{"formula": "ordered Hf0.75Zr0.25PdGe", "sg": "Cm", "case": "-0.5% axial strain in the [100] direction", "xc": "DFT (PBEsol)", "density of states N(E) averaged over approximately EF ± 0.4 eV [states/eV per atom]": 0.271, "strain energy [meV per atom]": 0.237, "uniaxial stress (tension positive) [GPa]": -0.852}
{"formula": "intermetallic Ti3Cu4", "sg": "I4/mmm", "xc": "r2SCAN meta-GGA", "V/N [Å3/atom]": 13.7, "measured": "volume = 13.86 Å³/atom (diffraction)"}
{"formula": "bismuth hafnium oxide Bi12HfO20", "sg": "I23", "xc": "MACE-MPA-0 (machine-learned potential)", "longitudinal sound speed in the polycrystalline material [km/s]": 2.982, "transverse sound velocity vt of the polycrystalline aggregate [km/s]": 1.702, "Debye temperature ΘD from the average sound velocity [K]": 218.8}
{"formula": "VGaO2", "sg": "R-3m", "xc": "revTPSS", "theoretical Eg [eV]": 0.00}
{"formula": "scandium titanium arsenide ScTi2As", "sg": "Cmcm", "xc": "DFT (PBEsol)", "lowest q = 0 optical phonon frequency ν_opt (minus sign if imaginary) [cm^-1]": 119.9}
{"formula": "Fe2IrB3", "sg": "R32", "xc": "DFT-LDA", "density of states N(E) averaged over approximately EF ± 0.2 eV [states/eV per atom]": 0.541}
{"formula": "ordered NaNbSe0.5S2.5", "sg": "Cm", "xc": "r2SCAN meta-GGA", "mean Na-site bond distance (CN = 2) [Å]": 2.625}
{"formula": "intermetallic Mg3Y4Co2", "sg": "P2/m", "case": "+1.5% axial strain in the [100] direction", "xc": "DFT (PBEsol)", "density of states N(E) averaged over approximately EF ± 0.2 eV [states/eV per atom]": 0.877, "strain energy [meV per atom]": 0.353, "uniaxial stress (tension positive) [GPa]": 0.440}
{"formula": "ordered Sn0.25Ge0.75Te", "sg": "R-3m", "xc": "DFT (PBEsol)", "remark": "doubtful: the gap is so narrow that the bands may be crossed or inverted", "theoretical direct band gap [eV]": 0.103}
{"formula": "titanium niobium antimonide TiNbSb", "sg": "P4/nmm", "xc": "vdW-DF-cx", "density of states N(E) averaged over approximately EF ± 0.2 eV [states/eV per atom]": 0.589, "G_Hill [GPa]": 81.00, "E_VRH [GPa]": 205.2, "energy relative to the I4mm phase [meV per atom]": 14.80, "νH": 0.267, "longitudinal sound speed in the polycrystalline material [km/s]": 5.696}
{"formula": "intermetallic Ti3Cr2", "sg": "R-3m", "xc": "HSE06 hybrid DFT", "theoretical Eg [eV]": 0.00}
{"formula": "ordered NiGe0.25Si0.75", "sg": "P4mm", "xc": "HSE06 hybrid DFT", "formation energy from the elements [eV atom⁻¹]": -0.40}